Calculated properties

Crystal; Symmetry; System; measured; Functional; Remark; Result
Sc6Sn2O (scandium tin oxide); P-3m1; -; -; GGA-PBEsol; -; calculated band gap 0.00 eV
MgCd2Zn3S6 (magnesium cadmium zinc sulfide); Cm; neutral fluorine interstitial (F_{i}), vs. pure elements, 36 atoms/cell; -; LDA; doubtful: it includes the strain energy of another functional's geometry; formation energy E_f -2.38 eV
ordered In0.5Al0.5Se; Pnma; -; -; r2SCAN+rVV10; -; electron band mass 0.29 m_e
Bi3SbS3Te3; Cm; iodine at the sulfur position (I_{S}) (next to 3 Bi), 1 out of 9; -; HSE06+D3(BJ); -; ΔE_sub 0.19 eV
Ti3Ni4Si4 (titanium nickel silicide); C2/m; -; -; HSE06; -; calculated occupied-unoccupied gap 0.000 eV
ordered CsUHf0.5Ti0.5Te5; P2/m; -; -; GGA-PBEsol; -; net magnetization 0.23 Bohr magnetons per atom
W-Ni compound WNi2; Immm; neutral tungsten vacancy (V_{W}), 27-atom supercell, Ni-rich conditions; -; PET-OMat-S (machine-learned potential); -; formation energy E_f 2.05 eV
ordered GaSe0.75S0.25; Cm; -; -; r2SCAN+D3(BJ); -; mixing enthalpy with respect to P-6m2 GaSe and P-6m2 GaS 5.781 meV atom⁻¹
Co-Pd compound Co3Pd; I4/mmm; -; -; GGA-PBEsol; -; "near-Fermi-level density of states (DOS, window half-width ≈ 0.2 eV) 1.045 states/eV per atom; ⟨v_F⟩ 3.175 10⁵ m/s; spin polarization ratio near the Fermi energy -72.63 %; largest local magnetic moment (spin contribution) 1.777 Bohr magnetons"
Sr2Ba3CaN2Sb2; Fmmm; -; -; LDA; -; enthalpy of formation -1.05 eV/atom
Ni; Fm-3m; neutral H interstitial, 27-atom cell, from the pure elements; -; GGA-PBEsol; -; formation energy E_f -0.09 eV
gallium tantalate; Pnc2; -; GaTaO4 (P2/c): band gap = 4.61 eV (powder, diffuse reflectance); LAK; -; calculated band gap 4.22 eV
WSTe; F-43m; (110) surface, 9.0 Å film; -; MACE-MPA-0 (machine-learned potential); -; surface formation energy 0.93 J/m²
GaAlSeS; P3m1; sheet, 1 layer; -; r2SCAN+D3(BJ); -; enthalpy of formation -0.82 eV/atom
Al4ZrTi2O12; R-3; -; -; MS1; -; calculated band gap 3.74 eV
Ca-Pt-Cu-Ga compound CaPtCuGa2; I-4m2; neutral copper-on-gallium antisite defect (Cu_{Ga}), calculated in a cell of 25 atoms; -; GGA-PBEsol; -; near-Fermi-level density of states (DOS, window half-width ≈ 0.4 eV) 0.482 states/eV per atom
MgS2 (magnesium sulfide); R-3m; (11-20)-oriented surface, slab thickness = 7.9 Å; -; r²SCAN; -; electron affinity 3.84 eV
Mg-Y-Sn compound MgY2Sn9; P4/mmm; -; -; GGA-PBEsol; -; near-Fermi-level density of states (DOS, window half-width ≈ 0.4 eV) 0.467 states/eV per atom
ferroelectric orthorhombic zirconium dioxide; -; copper at the zirconium position (Cu_{Zr}), 1 out of 8; -; r2SCAN+rVV10; -; "net spin magnetic moment per cell 1 Bohr magnetons; largest local magnetic moment (spin contribution) 0.403 Bohr magnetons"
GST124; R-3m; -; -; GGA-PBEsol; -; calculated band gap 0.00 eV
Au-Ag-In compound Au5Ag4In2; Pbam; (010)-oriented surface, slab thickness = 9.3 Å; -; HSE06; -; calculated band gap 0.00 eV
Ti2MoPd; Fm-3m; neutral Pd-on-Ti antisite, 32-atom cell, from the pure elements; -; PET-OMAD-S (machine-learned potential); -; formation energy E_f 0.86 eV
ZrMo3S7Te; P3m1; neutral molybdenum vacancy (V_{Mo}) (site 3 of 3), vs. pure elements, 36 atoms/cell; -; HSE06+D3(BJ); doubtful: it includes the strain energy of another functional's geometry; formation energy E_f 6.84 eV
BaIrP; Cmce; (110) surface, 9.1 Å film; -; r2SCAN+rVV10; -; surface formation energy 1.06 J/m²